First-principles data

crystal	space group	system	theory	remark	result	lab value
Ga2ScInN4	P2/m	-	rSCAN	-	mean atomic volume 10.7 A^3/atom	-
beta-Sn3N4	-	-	HSE06@PBE	-	theoretical minimum vertical band gap 1.303 eV	Sn3N4 (γ, spinel, Fd-3m): band gap = 1.55 eV
Ge7C	P-43m	-	PBE+D2	doubtful: it includes the strain energy of another functional's geometry	formation energy from the elements 0.27 eV per atom	-
GeSiC	Imm2	-	DFT (PBEsol)	-	lattice constant a 3.368 Å; b 3.420 Å; c 14.73 Å; density ρ 4.414 g/cc; average nearest-neighbor distance 2.041 Å; shortest C nearest-neighbour distance 1.965 Å	-
Pb2ZrNbO6	P4/mmm	-0.75% uniaxial strain along [001]	DFT (PBE)	-	mean atomic volume 14.1 A^3/atom	-
ZrNiSi2	Pmn21	-1% biaxial strain in the (001) plane	MACE-MPA-0 (machine-learned potential)	-	mean atomic volume 14.2 A^3/atom	-
Ta3Ge4Si2	C222	-1% uniaxial strain along [001]	DFT (r2SCAN)	-	distance from Ta to its farthest first-shell neighbor 2.911 Å; mean transverse normal strain 0.186 %	-
Ge2Si	Imma	+0.75% shear strain between [001] and [100]	DFT (r2SCAN)	-	theoretical minimum vertical band gap 0.606 eV	-
BaCrO3	Pm-3m	on the lattice of BaMoO3	DFT (r2SCAN)	-	D(E) averaged from about 0.2 eV below to about 0.2 eV above EF 0.789 states/eV per atom; near-EF spin polarization 100 %; shear modulus (VRH average) 52.57 GPa; aggregate Young's modulus Y (VRH) 136.2 GPa; C11 131.3 GPa; C12 100.8 GPa	-
SnGeO4	P2/c	-3.6% biaxial strain in the (100) plane	PET-OMAD-S (machine-learned potential)	-	elastic strain energy 27.65 meV atom⁻¹; mean in-plane stress σ∥ (positive = tensile) -12.12 GPa	-
Ta5VC6	C2/m	-	optB88-vdW	-	D(E) averaged from about 0.4 eV below to about 0.4 eV above EF 0.392 states/eV per atom	-
CuCl2	-	sheet, -3% uniaxial strain in its plane, at right angles to a shortest lattice vector	PBEsol+U	doubtful: it relaxed to a cell whose proportions differ from the given one's by over 8%	total magnetic moment per atom 0.33 Bohr magnetons per atom	-
SbNbO4	P-4m2	-	DFT (PBEsol)	-	mean atomic volume 11.4 A^3/atom	SbNbO4 (Pna21): volume = 13.47 Å³/atom (diffraction)
PtGeAs	F-43m	-	DFT (PBE)	-	formation energy from the elements -0.25 eV per atom	-
LuOCl	P4/nmm	-	DFT (PBEsol)	-	density ρ 8.012 g/cc; average nearest-neighbor distance 2.451 Å; lattice constant a 3.804 Å; c 6.487 Å; Lu-site bond length averaged over the 4 nearest neighbours 2.195 Å	-
cubic ReO3	Pm-3m	+1% uniaxial strain along [001]	DFT (PBE)	-	lowest zone-center optical phonon frequency (negative if imaginary) 329.2 cm⁻¹	-
SiSn	P63mc	-	PET-OMat-S (machine-learned potential)	-	ΔE relative to P-3m1 -97.32 meV atom⁻¹	-
Li6TeO6	R-3	-	DFT (PBEsol)	-	electron effective mass 0.74 m_e	-
antifluorite Li2Te	Fm-3m	-1.5% uniaxial strain along [001]	HSE06@PBE	-	theoretical Eg 3.01 eV	-
NaNbO3	R3m	+0.75% biaxial strain in the (0001) plane	PW91	-	theoretical minimum vertical band gap 3.225 eV	unstrained NaNbO3 (Pbcm): smallest direct gap = 4.45 eV (295 K, spectroscopic ellipsometry)
WZ InAs	-	-	GFN1-xTB (tight binding)	-	shear modulus (VRH average) 14.08 GPa; aggregate Young's modulus Y (VRH) 38.81 GPa; C11 72.21 GPa; C12 45.84 GPa; C13 37.92 GPa; C33 90.84 GPa	InAs (F-43m): shear modulus = 29.5 GPa (isotropic average of measured elastic constants), Young's modulus = 74 GPa
HfZrAlN3	P3m1	-	r²SCAN+rVV10	doubtful: it includes the strain energy of another functional's geometry	formation energy from the elements -1.77 eV per atom	-
body-centered cubic Na	-	-	DFT (PBE)	doubtful	lattice constant a 4.212 Å; average nearest-neighbor distance 3.647 Å; shortest Na nearest-neighbour distance 3.647 Å; distance from Na to its farthest first-shell neighbor 3.647 Å	a = 4.28 Å
TiVO4	P21/m	-	MACE-MPA-0 (machine-learned potential)	-	bulk modulus K 107 GPa	-